* tetragonal Au5 Co1 [P4/mmm, tetragonal]: PBEsol a 2.839 Å, unit-cell edge length c 11.89 Å, calculated density 18.10 g/cm³, avg. NN distance rNN 2.745 Å
* triclinic C₂H₆N₁₀O₂ [P1̄, triclinic]: HSE06+D3 a 4.711 Å, lattice parameter b 6.027 Å, unit-cell edge length c 6.803 Å, calculated density 1.855 g/cm³, avg. NN distance rNN 1.208 Å, distance from carbon to the closest atom in its first coordination shell 1.330 Å; vs experimental value: a = 4.751, b = 5.91, c = 6.702 Å (single crystal, 298 K, single-crystal X-ray diffraction, on the paper's own axes)
* rhombohedral Mo2 Ta2 W3 [R3̄m, rhombohedral]: r²SCAN a 4.507 Å, unit-cell edge length c 19.46 Å, calculated density 16.09 g/cm³, avg. NN distance rNN 2.744 Å
* CH3N3O2Se [P-1], at 8 GPa: r2SCAN+D3(BJ) a 5.312 Å, lattice parameter b 5.601 Å, unit-cell edge length c 6.973 Å, calculated density 3.033 g/cm³, avg. NN distance rNN 1.261 Å, distance from oxygen to the closest atom in its first coordination shell 1.603 Å
* Pt5S8Se2 [P-3m1], at 2 GPa: HSE06+D3 a 3.568 Å, unit-cell edge length c 24.07 Å, calculated density 8.695 g/cm³, avg. NN distance rNN 2.391 Å, distance from platinum to the closest atom in its first coordination shell 2.373 Å, d_max from Pt to its first coordination shell 2.462 Å
* orthorhombic Ag1 H1 S1 [Aem2, orthorhombic]: r2SCAN+D3(BJ) a 5.604 Å, lattice parameter b 6.462 Å, unit-cell edge length c 5.992 Å, calculated density 4.314 g/cm³, avg. NN distance rNN 1.691 Å
* orthorhombic Ag2 Ba1 Se2 Si1 Te2 [Fmm2, orthorhombic], uniaxial strain ε = +1% along [001]: HSE06 a 10.14 Å, lattice parameter b 10.67 Å, unit-cell edge length c 8.740 Å, calculated density 5.580 g/cm³, avg. NN distance rNN 2.607 Å, distance from silicon to the closest atom in its first coordination shell 2.263 Å
* tetragonal Bi2 Ge1 Hg1 [I4̄2d, tetragonal]: r²SCAN a 6.638 Å, unit-cell edge length c 12.74 Å, calculated density 8.176 g/cm³, avg. NN distance rNN 2.804 Å
* rhombohedral Ni3 Pd3 Pt2 [R3m, rhombohedral], at 8 gigapascals: PBEsol a 2.661 Å, unit-cell edge length c 50.55 Å, calculated density 14.23 g/cm³, avg. NN distance rNN 2.567 Å, distance from platinum to the closest atom in its first coordination shell 2.559 Å, d_max from Pt to its first coordination shell 2.771 Å
* La2CuO4 [Cmce], +3% biaxial strain in the (001) plane: r²SCAN a 5.471 Å, lattice parameter b 13.52 Å, unit-cell edge length c 5.282 Å, calculated density 6.894 g/cm³, avg. NN distance rNN 2.170 Å, distance from lanthanum to the closest atom in its first coordination shell 2.369 Å; vs experimental value: La2CuO4 (Cmce): a = 3.8 Å (on the paper's own axes); unstrained La2CuO4 (Cmce): density = 7.03 g/cm³ (single crystal, annealed in N2)
* tetragonal YC₂, uniaxial strain ε = -2% along [110]: r²SCAN a 3.648 Å, unit-cell edge length c 6.190 Å, calculated density 4.553 g/cm³, avg. NN distance rNN 1.678 Å, distance from yttrium to the closest atom in its first coordination shell 2.448 Å, d_max from Y to its first coordination shell 2.691 Å; vs experimental value: unstrained YC2 (I4/mmm): density = 4.58 g/cm³ (X-ray density); unstrained YC2 (tetragonal, CaC2 type, I4/mmm): a = 3.66, c = 6.169 Å
* cubic Co7 Mn1 [Fm3̄m, cubic], at 6 gigapascals: PBEsol a 6.863 Å, calculated density 9.605 g/cm³, avg. NN distance rNN 2.426 Å, distance from manganese to the closest atom in its first coordination shell 2.426 Å, d_max from Mn to its first coordination shell 2.426 Å, volumetric strain -2.642 %
* orthorhombic Al3 Nb1 Ru4 [Cmmm, orthorhombic], biaxially strained by +1.6% in the (100) plane: r²SCAN a 5.968 Å, lattice parameter b 12.25 Å, unit-cell edge length c 3.109 Å, calculated density 8.447 g/cm³, avg. NN distance rNN 2.630 Å, distance from niobium to the closest atom in its first coordination shell 2.678 Å
* Te1 Zn1: HSE06 a 6.145 Å, calculated density 5.523 g/cm³, avg. NN distance rNN 2.661 Å, distance from tellurium to the closest atom in its first coordination shell 2.661 Å, d_max from Te to its first coordination shell 2.661 Å; vs experimental value: a = 6.101 Å, density = 5.7 g/cm³ (zincblende)
* tetragonal Ga1 Se1 [I4/mmm, tetragonal]: r²SCAN a 3.938 Å, unit-cell edge length c 10.55 Å, calculated density 6.038 g/cm³, avg. NN distance rNN 2.469 Å, minimum distance from Ga to any other atom 2.469 Å; vs experimental value: Ga1 Se1 (phase not stated): density = 5.03 g/cm³ (298 K)
* monoclinic Al1 Pt6 Y2 [C2/m, monoclinic]: r²SCAN a 9.600 Å, lattice parameter b 5.579 Å, unit-cell edge length c 6.244 Å, calculated density 14.09 g/cm³, avg. NN distance rNN 2.586 Å, β (conventional cell) 104.2 degrees
* trigonal F6 Ge1 Li1 Rb1 [P312, trigonal]: PBEsol a 5.174 Å, unit-cell edge length c 6.000 Å, calculated density 3.330 g/cm³, avg. NN distance rNN 1.950 Å
* monoclinic Hf1 Se6 Ti2 [C2/m, monoclinic]: r²SCAN a 12.63 Å, lattice parameter b 4.891 Å, unit-cell edge length c 8.307 Å, calculated density 5.689 g/cm³, avg. NN distance rNN 2.538 Å, β (conventional cell) 121.7 degrees
* tetragonal Al3 Ni1 Pt2 [P4̄m2, tetragonal], at 16 gigapascals: r²SCAN a 3.936 Å, unit-cell edge length c 5.832 Å, calculated density 9.737 g/cm³, avg. NN distance rNN 2.448 Å, distance from nickel to the closest atom in its first coordination shell 2.452 Å, d_max from Ni to its first coordination shell 2.452 Å
* rhombohedral Cd2 Hg2 Se3 Te1 [R3m, rhombohedral]: PBEsol a 4.396 Å, unit-cell edge length c 42.98 Å, calculated density 6.859 g/cm³, avg. NN distance rNN 2.665 Å
* Au7Ag2In2 [C2/m]: r²SCAN a 9.197 Å, lattice parameter b 9.818 Å, unit-cell edge length c 5.346 Å, calculated density 14.26 g/cm³, avg. NN distance rNN 2.773 Å, β (conventional cell) 118.4 degrees
* monoclinic As2 N2 Nb3 Ta1 [Cm, monoclinic], at 1.5 gigapascals: r²SCAN a 11.38 Å, lattice parameter b 3.116 Å, unit-cell edge length c 6.551 Å, calculated density 9.463 g/cm³, avg. NN distance rNN 2.341 Å, distance from nitrogen to the closest atom in its first coordination shell 2.241 Å
* orthorhombic Nb2 Si4 Ta1 V1 [Pmmm, orthorhombic], at 12 gigapascals: r²SCAN a 3.413 Å, lattice parameter b 4.427 Å, unit-cell edge length c 7.457 Å, calculated density 7.813 g/cm³, avg. NN distance rNN 2.509 Å
* rhombohedral F6 Ni1 Sb1 [R3̄, rhombohedral], at 3 gigapascals: r²SCAN a 4.934 Å, unit-cell edge length c 14.12 Å, calculated density 4.928 g/cm³, avg. NN distance rNN 1.982 Å
* Ba3ScAlO6 [Cmcm]: HSE06 a 5.651 Å, lattice parameter b 21.50 Å, unit-cell edge length c 5.651 Å, calculated density 5.609 g/cm³, avg. NN distance rNN 2.131 Å
* trigonal Cu1 O6 Sr1 Te1 [P312, trigonal]: r²SCAN a 5.097 Å, unit-cell edge length c 5.426 Å, calculated density 5.098 g/cm³, avg. NN distance rNN 1.990 Å
* orthorhombic Ta11 W1 [Cmmm, orthorhombic]: r²SCAN a 4.660 Å, lattice parameter b 13.98 Å, unit-cell edge length c 6.591 Å, calculated density 16.81 g/cm³, avg. NN distance rNN 2.830 Å
* tetragonal Fe1 Ni4 Pt4 Ru1 [P4mm, tetragonal], biaxially strained by +0.75% in the (110) plane: PBEsol a 2.676 Å, unit-cell edge length c 17.94 Å, calculated density 15.15 g/cm³, avg. NN distance rNN 2.571 Å, distance from ruthenium to the closest atom in its first coordination shell 2.676 Å, d_max from Ru to its first coordination shell 2.705 Å
* monoclinic LiH₄PCO₃ [P2₁/c, monoclinic], uniaxial strain ε = -2.4% along [010]: r2SCAN+D3(BJ) a 9.226 Å, lattice parameter b 4.452 Å, unit-cell edge length c 9.359 Å, calculated density 1.774 g/cm³, avg. NN distance rNN 1.280 Å, distance from hydrogen to the closest atom in its first coordination shell 1.004 Å; vs experimental value: LiH4PCO3 (P21/c): a = 9.267, b = 4.604, c = 9.384 Å (single crystal, 85 K, single-crystal X-ray diffraction, on the paper's own axes)
* orthorhombic Au5 Cu1 In2 [Pmm2, orthorhombic], biaxially strained by -2% in the (010) plane: r²SCAN a 4.535 Å, lattice parameter b 6.252 Å, unit-cell edge length c 5.021 Å, calculated density 14.91 g/cm³, avg. NN distance rNN 2.828 Å, distance from indium to the closest atom in its first coordination shell 2.828 Å
* orthorhombic Te5 Zr1 [Cmcm, orthorhombic], uniaxial strain ε = -0.75% along [001]: r2SCAN+D3(BJ) a 4.023 Å, lattice parameter b 14.76 Å, unit-cell edge length c 13.57 Å, calculated density 6.009 g/cm³, avg. NN distance rNN 2.886 Å, distance from zirconium to the closest atom in its first coordination shell 2.963 Å; vs experimental value: Te5 Zr1 (Cmcm): a = 3.987, b = 14.53, c = 13.724 Å (on the paper's own axes); unstrained Te5 Zr1 (Cmcm): density = 6.102 g/cm³ (X-ray lattice constants)
* orthorhombic Co1 V5 [Cmmm, orthorhombic], biaxially strained by -0.75% in the (001) plane: r²SCAN a 2.926 Å, lattice parameter b 12.25 Å, unit-cell edge length c 4.199 Å, calculated density 6.921 g/cm³, avg. NN distance rNN 2.491 Å, distance from cobalt to the closest atom in its first coordination shell 2.479 Å